First-principles data

RbLiTe (space group P4/nmm) by strained cells' levels (r2SCAN, without spin-orbit coupling) -> valence-band deformation potential 1.4 eV
MnSb4O12 (space group P2), temperature: 300 by hybrid DFT (HSE06) (remark: without scattering by spins) -> highest principal lattice thermal conductivity at room temperature from the Peierls–Boltzmann equation with the HSE06 hybrid functional 7.05 W/m·K, mean lattice contribution to the thermal conductivity at room temperature with all elements monoisotopic (Boltzmann equation, HSE06) 5.23 W/m·K, κ_ph(300 K) along a from HSE06 Boltzmann transport calculations 5.04 W/m·K, lattice contribution to the thermal conductivity along b at room temperature (Boltzmann transport, HSE06 hybrid functional) 3.59 W/m·K, c-axis lattice thermal conductivity at room temperature from the Boltzmann transport equation with HSE06 7.02 W/m·K
ZnGaAlO4 (space group Imma), (013) surface by DFT (r2SCAN) (remark: may be polar) -> surface energy 1.73 J/m²
Na₂Ga₅Ge₃ (space group P4̄m2) by r2SCAN, with independent particles -> imaginary part of the film's refractive index at 193 nm 2.24, real part of the film's complex refractive index at 193 nm 0.51
GeMoO4 (space group C2/m), (001) surface by DFT (r2SCAN) -> surface energy 0.90 J/m²
CdI2-type GeI2 (space group P-3m1) by r2SCAN with the gap of HSE06, with independent particles -> n_max at 1310 nm 2.98
Ti₂Te (space group C2/m) by Meep, on r2SCAN -> wire-grid extinction ratio (ER) at λ = 365 nm 28.6 dB, TM transmittance of the wire-grid polarizer at 365 nm 65 %
BaRe₂O₈·H₂O (space group P1̄) by r2SCANh -> ε_s 6.3
MgTeO₄ (space group P2/c) by DFT (r2SCAN) -> BTE-calculated LTC along the a axis at room temperature using r2SCAN 11.57 W/m·K, κ_L along b at room temperature (r2SCAN, phonon BTE) 10.31 W/m·K, lattice thermal conductivity along the c axis at room temperature (BTE, r2SCAN) 15.72 W/m·K, Λ at κ_cum/κ_L = 0.5 (r2SCAN phonon BTE, 300 K) 58.8 nm, κ_L (avg., isotopically pure, 300 K, r2SCAN-BTE) 12.91 W/m·K, four-phonon contribution to the total scattering rate of heat-carrying phonons at room temperature (BTE, r2SCAN) 3.0 %
HfPdAu₂ (space group Pmmn) by DFT (r2SCAN) -> bulk modulus K 175 GPa
NaLuTe₂ (space group R3̄m) by r2SCAN+rVV10 -> κ_L along the highest-κ direction at room temperature (r2SCAN, BTE) 2.86 W/m·K
Ti₂VO₅ (space group C2/c) by Boltzmann equation in r2SCAN -> off-diagonal share of the lattice thermal conductivity at room temperature from r2SCAN Boltzmann transport 6.13 %, mean phonon Γ/ω at room temperature (r2SCAN BTE) 1.96 %
RbNiAsO₄ (space group R3̄) by r2SCAN+U -> maximum local magnetic moment 1.72 Bohr magnetons, saturation magnetic polarisation J_s 0.00 T, energetic preference for ferromagnetism over the lowest-lying alternative ordering -5 meV per magnetic atom
monoclinic KHoW₂O₈ by hybrid DFT (HSE06) (remark: without LO-TO splitting) -> top zone-centre optical mode 966 cm⁻¹
Ta₂CuGa₃ (space group P6₃/mmc) by Eliashberg theory (on r2SCAN's linear response, with PBEsol's spin-orbit correction) -> γ (r2SCAN, with SOC correction if any) 2.29 mJ/(mol K²), anisotropic Migdal–Eliashberg critical temperature T_c (r²SCAN, SOC-corrected where applicable) 0.0 K, λ 0.14, isotropic Eliashberg T_c (r2SCAN, SOC-corrected where applicable) 0.0 K, λ_ep⟨(ħω)²⟩ in r²SCAN, including any correction for spin–orbit coupling 48 meV², Allen–Dynes logarithmic average frequency 16.9 meV
Ge₂Te₃ (space group C2) by hybrid DFT (HSE06) -> calculated bandgap energy 1.06 eV
TbCuSb₂ (space group P4/nmm) by DFT (r2SCAN) -> volume per atom 22.8 Å3/atom [experiment: volume 22.33 Å³/atom (diffraction)]
Li₂CeN₂ (space group P3̄m1) by Boltzmann equation in r2SCAN -> off-diagonal share of the lattice thermal conductivity at room temperature from r2SCAN Boltzmann transport 5.00 %, κ_L anisotropy (max/min) at room temperature from the r²SCAN phonon BTE 1.48, lowest directional κ_L at room temperature (r2SCAN) 5.74 W/m·K, mean phonon Γ/ω at room temperature (r2SCAN BTE) 4.90 %, r2SCAN BTE lattice thermal conductivity at room temperature, averaged over x, y and z 7.59 W/m·K
Y₂Cu₂Si₃ (space group Cmcm) by DFT (r2SCAN) -> volumetric mass density 5.26 g cm⁻³, ΔE vs. competing phases 47 meV atom⁻¹, cohesive energy 4.98 eV/atom, N(E_F) 0.33 per eV per atom
MgCd₂S₃ (space group Imm2) by phonons at Γ and the response to a field (r2SCAN+rVV10) -> relative permittivity ε_r (static, AMSET input) 7.8, effective polar optical phonon energy ħω_po 39 meV
SbAs₃Te₆ (space group P2₁/m) by hybrid DFT (HSE06) -> calculated minimum direct energy gap 0.77 eV, calculated E_g^SOC 0.54 eV
Ir₄Si₅ (space group P2₁/m) by DFT (r2SCAN) -> current spin polarization P (majority minus minority) 0.00 %, minimum plasma frequency over all directions 2.10 eV, max. eigenvalue of the ω_p tensor 5.06 eV, bulk resistivity times mean free path, ρ_0λ 29.1 10⁻¹⁶ Ω m², resistivity–mean free path product along the most favorable axis 14.6 10⁻¹⁶ Ω m², ρλ figure of merit along the least favorable axis 74.9 10⁻¹⁶ Ω m²
K₃Cu₃As₂ (space group R3̄m) by hybrid DFT (HSE06) -> calculated minimum direct energy gap 2.05 eV
InAlTe₃ (space group Cc) by DFT (r2SCAN) -> κ_L along the highest-κ direction at room temperature (r2SCAN, BTE) 3.09 W/m·K
Ni₃RhSi₄(011) surface (space group P2₁/m), nonmagnetic calculation by DFT (r2SCAN) -> vacuum work function 4.67 eV
SrGeSe₂ (space group P2₁/c), temperature: 600, bands: hse06, carriers: electrons, doping: 19 by AMSET without the carriers' screening of phonons (r2SCAN's bands fitted to HSE06's, with spin-orbit coupling) -> Seebeck coefficient calculated with AMSET at 600 K and an electron concentration of 10¹⁹ cm⁻³ -392 uV/K, AMSET power factor at 600 K and optimal electron doping 8.8 μW/(cm K²), n-type PF_max at 600 K (AMSET, best axis) 13.8 μW/(cm K²), AMSET n-type PF_best/PF_worst at 600 K and the optimal doping for the best axis 2.1, peak dimensionless figure of merit for electron carriers at 600 K with an assumed phonon thermal conductivity κ_ph 0.33
Ti₄Ni₂As₃ (space group Amm2) by r2SCAN+rVV10 -> formation energy from the elements -0.88 eV/atom
Ca₃Ge₂O₇ (space group Cmc2₁), temperature: 300, grain: 20 by Boltzmann equation in PBEsol -> average phonon thermal conductivity at room temperature from Boltzmann transport with the PBEsol functional 4.79 W/m·K, lattice thermal conductivity along the least conductive direction at room temperature (BTE, PBEsol) 4.58 W/m·K, PBEsol-BTE phonon thermal conductivity anisotropy factor (maximum/minimum) at room temperature 1.11, mean frequency-normalised phonon broadening at room temperature from Boltzmann transport with the PBEsol functional 2.72 %, relative contribution of phonon coherences to the lattice thermal conductivity at room temperature (BTE, PBEsol) 18.50 %, PBEsol mean LTC in 20 nm grains at room temperature from Boltzmann transport theory 2.55 W/m·K
Chevrel-phase YMo6S8 (space group R-3), (10-11) surface by DFT (r2SCAN) -> vacuum work function 4.80 eV
calcite CaCO3 (space group R-3c) by the Bethe-Salpeter equation for an X-ray absorption spectrum (on r2SCAN's bands) -> BSE absorption cross-section at the first O K-edge peak 1.87 Mb
KNaTeO₃ (space group P3̄) by hybrid DFT (HSE06) -> volume per atom 18.5 Å3/atom
Ti₄Al₃(101̄2) surface (space group P6/mmm) by DFT (r2SCAN) -> surface energy 2.11 J/m²